With HSEsol, we obtain for GaAlAsSb (Pmm2) (remark: doubtful: the step to a band edge, which was taken from another method's bands, may not hold here) a calculated smallest direct gap of 0.977 eV. With SevenNet-0 (machine-learned potential), we obtain for Si3C (P-4m2) (+1.2% biaxial strain in the (001) plane) (remark: doubtful: it relaxed to a cell whose proportions differ from the given one's by over 8%) an energy relative to the unstrained cell of 1.647 meV/atom and a mean in-plane stress, positive in tension of 1.532 GPa. With Stillinger-Weber (force field), we obtain for ordered ZnS<sub>0.5</sub>Te<sub>0.5</sub> (P-4m2, #115) ((001) in-plane biaxial strain of -3%) an energy relative to the unstrained cell of 19.36 meV/atom and a mean in-plane stress, positive in tension of -4.397 GPa. With PBEsol, we obtain for HfTiSi2 (Pmn21) a volume of 15.7 Å³/atom. Calculations on WOSe (P-6m2) with rev-vdW-DF2 (remark: without LO-TO splitting) yield a highest zone-center phonon frequency of 670 cm-1. With PBEsol+D3(BJ), we obtain for BeGeCTe (I2<sub>1</sub>2<sub>1</sub>2<sub>1</sub>, #24) (remark: doubtful) a density of states within about 0.2 eV of the Fermi level of 0.136 states/eV per atom. With rSCAN, we obtain for HfC (P63/mmc) a density of states within about 0.2 eV of the Fermi level of 0.203 states/eV per atom. Calculations on a sheet of ZrVSe2Te2 with LDA yield a formation energy of -0.70 eV/atom. With PET-MAD-S 1.6 (machine-learned potential), we obtain for CuAu-I ordered InGaAs2 (P-4m2) (remark: without LO-TO splitting) a highest zone-center phonon frequency of 239 cm-1. With PBEsol, we obtain for LaKTe<sub>2</sub> (R-3m, #166) a lowest optical phonon at the zone centre (negative if imaginary) of 87.91 cm⁻¹, a mean electronic relative permittivity of 6.466, a long-wavelength refractive index (mean over directions) of 2.543 and a birefringence (extraordinary less ordinary index) of -0.428. Calculations on MnCoFe<sub>2</sub> (Cmcm, #63) with PBE yield a density of states within about 0.2 eV of the Fermi level of 0.995 states/eV per atom. Experiment gives BeLiP (P4/nmm) a volume of 13.15 Å³/atom (diffraction). With r²SCAN, we obtain for BeLiP (P4/nmm, #129) a volume of 13.2 Å³/atom. Calculations on NbW<sub>3</sub> (P2/m, #10) with PBEsol yield a density of states within about 0.2 eV of the Fermi level of 0.377 states/eV per atom and a mean Fermi velocity of 7.771 10⁵ m/s. With r²SCAN+rVV10, we obtain for Ni<sub>3</sub>W<sub>2</sub>Si Laves phase (ε_[0001] = -0.5%, uniaxial) a volume of 11.9 Å³/atom. With PBEsol, we obtain for rhombohedral BiScTi2O6 (R3) a calculated band gap of 0.00 eV. Measurements on unstrained CdSnO3 (ilmenite, R-3) find a band gap of 3.07 eV. With HSE06@PBE, we obtain for rhombohedral cadmium metastannate (ε_[0001] = +1.6%, uniaxial) a calculated smallest direct gap of 2.718 eV. Calculations on Cu (copper) (I4/mmm, #139) with LDA yield a density of states within about 0.2 eV of the Fermi level of 0.295 states/eV per atom and a mean Fermi velocity of 11.04 10⁵ m/s. Measurements on AlF3 (R-3c) find a bulk modulus of 53.06 GPa (powder, 295 K, diamond-anvil X-ray diffraction). With BLYP, we obtain for cubic aluminum trifluoride a bulk modulus of 104 GPa. Calculations on Zn<sub>6</sub>CdSe<sub>3</sub>Te<sub>4</sub> (R3m, #160) with Stillinger-Weber (force field) (remark: without LO-TO splitting) yield a highest zone-center phonon frequency of 316 cm-1. Measurements on NbSi2 (P6222) find a shear modulus of 153.2 GPa (single crystal, resonant ultrasound spectroscopy), a Young's modulus of 362.8 GPa, a C11 of 380.2 GPa (single crystal, resonant ultrasound spectroscopy), a C12 of 75.9 GPa (single crystal, resonant ultrasound spectroscopy), a C13 of 88.3 GPa (single crystal, resonant ultrasound spectroscopy) and a C33 of 468 GPa (single crystal, resonant ultrasound spectroscopy). Calculations on C40 niobium disilicide with PET-MAD-S 1.6 (machine-learned potential) yield a shear modulus (Hill average) of 146.5 GPa, a Young's modulus (Hill average) of 337.8 GPa, an elastic constant C11 of 340.7 GPa, an elastic constant C12 of 45.63 GPa, an elastic constant C13 of 75.00 GPa and an elastic constant C33 of 395.3 GPa. With LAK, we obtain for WMoO<sub>5</sub> (Fmm2, #42) a calculated band gap of 0.00 eV. With HSE06, we obtain for SnPb<sub>4</sub>S<sub>2</sub>Te<sub>3</sub> (C2/m, #12) a calculated smallest direct gap of 0.409 eV. With LDA, we obtain for PbSnSeTe (P2<sub>1</sub>/m, #11) (+2.4% equibiaxial strain in (100), other strain components zero) a mean in-plane stress, positive in tension of 2.356 GPa. In the lab, unstrained Hg (P21/c) shows a volume of 45.13 Å³/atom (diffraction). With r²SCAN, we obtain for Hg (elemental mercury) (P6/mmm, #191) (ε_[0001] = +1.6%, uniaxial) a volume of 27.7 Å³/atom.